Compound	Space group	Case	expt.	Functional	Average volume per atom [Å³ per atom]
VPo2	C2/m	-	-	r²SCAN+rVV10	28
MoSi	Pm-3m	-	-	DFT-r2SCAN	14
VTe2	Pa-3	-	VTe2 (C2/m): volume = 24.47 Å³/atom (diffraction)	r²SCAN+rVV10	26
P3N5	P2_1/c	-	P3N5 (Imm2): volume = 9.25 Å³/atom (diffraction)	DFT-PBEsol	11
CsBiMoSe5	P2_1	-	-	DFT-r2SCAN	32
Cr2Ga3Si	Cmcm	-	-	DFT-r2SCAN	16
BiGeSe4	P2_12_12	-	-	r²SCAN+rVV10	29
RaSnWO6	Pc	-	-	DFT-r2SCAN	16
RuRhInSb4	P2_1/c	-	-	r²SCAN+rVV10	23
Ba2Sr2BiSbTe	Pmc2_1	-	-	r²SCAN+rVV10	43
Hf2TiTaGa2	P-4m2	-	-	DFT-r2SCAN	18
Li2Hg2O2(O2)	P-1	-	-	DFT-r2SCAN	13
Ca2(CN2)Cl2	C2/m	-	-	DFT-r2SCAN	18
LiAgAl2Te4	Pc	-	-	r²SCAN+rVV10	30
α-GeTe	-	-	GeTe (Fm-3m): volume = 27.16 Å³/atom (diffraction)	r²SCAN+rVV10	27
FeGa2Ge	P2_1/c	-	-	DFT-r2SCAN	16
rock-salt LaTe	Fm-3m	-	volume = 33.11 Å³/atom (diffraction)	SCAN	34
Mn3Co	P4/mmm	-	-	DFT-r2SCAN	13
WFeSi	Pnma	no spin	-	DFT-r2SCAN	12
Zn2Au2O3	I4_1/amd	-	-	DFT-r2SCAN	14
CrWO4	P-42_1m	-	-	r²SCAN+U	11
Cs3Au3Bi2	R-3m	-	-	HSEsol	37
Li2BeO2	Ibam	-	-	DFT-r2SCAN	8
TaAu2	I4/mmm	-	-	DFT-r2SCAN	18
ZrSnO3	Pca2_1	-	-	r²SCAN+rVV10	15
YCoSi	P4/nmm	-	-	DFT-r2SCAN	18
Co4Ga3	I4/mmm	-	-	DFT-r2SCAN	12
BaMnSbSe4	P4/nbm	-	-	DFT-r2SCAN	31
ThMn2Si2	I4/mmm	-	volume = 16.97 Å³/atom (diffraction)	DFT-r2SCAN	18
Sr2Zn2SiN4	P2_1/c	-	-	DFT-r2SCAN	14
Co3Ru	P-6m2	-	-	DFT-r2SCAN	12
Rb9Pt2C4I5	C2/m	-	-	r²SCAN+rVV10	39